Calculated properties

ordered Cs2S0.5Se0.5 (#166), oxygen-for-sulfur substitution (O_S), 1 in 4 by HSE06 → calculated largest spacing between adjacent energy levels near the Fermi level 2.444 eV, calculated ε(lowest unoccupied) − ε(highest occupied) 2.444 eV
ZrMn6AlSn5 (#187), antimony-for-tin substitution (Sb_Sn) (site 2 of 4), 6.67% Sb by PBEsol → total spin moment ms of the cell 36.45 Bohr magnetons, largest on-site spin moment 2.209 Bohr magnetons
Ba2La2NiTe2O12 (#148) by r2SCAN → unit-cell parameter a 5.697 Å, unit cell dimension c 27.68 Å [expt.: a = 5.681 Å (295 K, powder X-ray diffraction)]
(0 1 0) CoFe2Se4 surface (#12), 6.9 Å film by BEEF-vdW (remark: doubtful: it includes the strain energy of another functional's geometry) → surface energy 0.6 J/m²
Y5PdTe4 (#87) by r2SCAN → near-Fermi-level density of states (DOS, window half-width ≈ 0.2 eV) 0.727 states/eV per atom
AlAs (aluminum arsenide), bromine on the arsenic site, 1 in every 27 substituted by PBEsol (remark: doubtful) → energy of substitution 1.8 eV
(11-20) Co2PdNi4 surface (#160), 6.3 Å film by r2SCAN → near-Fermi-level density of states (DOS, window half-width ≈ 0.2 eV) 0.998 states/eV per atom, spin polarisation near the Fermi level -70.84 %, largest on-site spin moment 2.067 Bohr magnetons
RhPt2Bi4 (#12), neutral antisite bismuth on the rhodium sublattice (Bi_Rh), 28-atom cell, from the pure elements by HSE06 (remark: doubtful: it includes the strain energy of another functional's geometry) → defect formation enthalpy ΔHf 2.5 eV
(10-11) Y4Ir2Pd surface (#166), 4.1 Å film by HSE06 → electron work function 2.3 eV
(1 0 0) ordered Sn0.25Ge0.75 surface (#10), 6.8 Å film, hydrogen-capped by HSE06 (remark: doubtful: this k-mesh is coarse for a metal) → ionization energy 4.8 eV
TiIrAu (C2/m), (100) surface, 8.7 Å film by r2SCAN → ⟨dNN⟩ 2.648 Å, film thickness (nucleus to nucleus) 7.374 Å, minimum nearest-neighbour distance 2.564 Å
NbPt3 (I4/mmm), neutral B interstitial, 36-atom cell, Pt-rich by r2SCAN+SOC (remark: doubtful: it includes the strain energy of another functional's geometry) → defect formation enthalpy ΔHf 1.3 eV
Ca2RhZn3 (#166) by r2SCAN → unit-cell parameter a 5.390 Å, unit cell dimension c 13.33 Å
(1 0 0) BaPtIn3 surface (#129), 4.8 Å film by r2SCAN+SOC (remark: doubtful) → near-Fermi-level density of states (DOS, window half-width ≈ 0.2 eV) 0.532 states/eV per atom
CuCd2GaS4 (#8), neutral antisite cadmium on the gallium sublattice (Cd_Ga), 32-atom cell, from the pure elements by PET-OMat-S (machine-learned potential) → defect formation enthalpy ΔHf 0.3 eV
Y5N (R-3m), (11-20) surface, 6.9 Å film by HSE06 → near-Fermi-level density of states (DOS, window half-width ≈ 0.2 eV) 1.090 states/eV per atom
(11-20) Cu3Al surface (#156), 6.6 Å film by HISS (remark: doubtful: it includes the strain energy of another functional's geometry) → surface energy 1.3 J/m²
MgTiCu4In2 (P4/mmm), Hf substituting for Ti, 1 in 4 by r2SCAN → near-Fermi-level density of states (DOS, window half-width ≈ 0.4 eV) 0.325 states/eV per atom
VHfTaC3 (#107) by PBEsol+DMFT → calculated band gap 0.0 eV
Y4AlSe2 (#11), neutral vacancy on the aluminum sublattice (V_Al), 28-atom cell by HSE06 → near-Fermi-level density of states (DOS, window half-width ≈ 0.4 eV) 0.575 states/eV per atom
monoclinic LaTaO4 (P21/c), (001) surface, 7.6 Å film by HSE06 → conduction band minimum below the vacuum level 1.1 eV
tilasite (CaMgAsO4F), germanium-for-arsenic substitution (Ge_As), 1 in 4 by LDA → total spin moment ms of the cell 1 Bohr magnetons, largest on-site spin moment 0.375 Bohr magnetons
Ti3Co2Au3 (#189), cadmium-for-gold substitution (Cd_Au), 1 in 9 by r2SCAN → energy of substitution 0.6 eV
Mg3LaY2Ir3 (#38) by PET-OMat-S (machine-learned potential) → E_f -0.7 eV atom⁻¹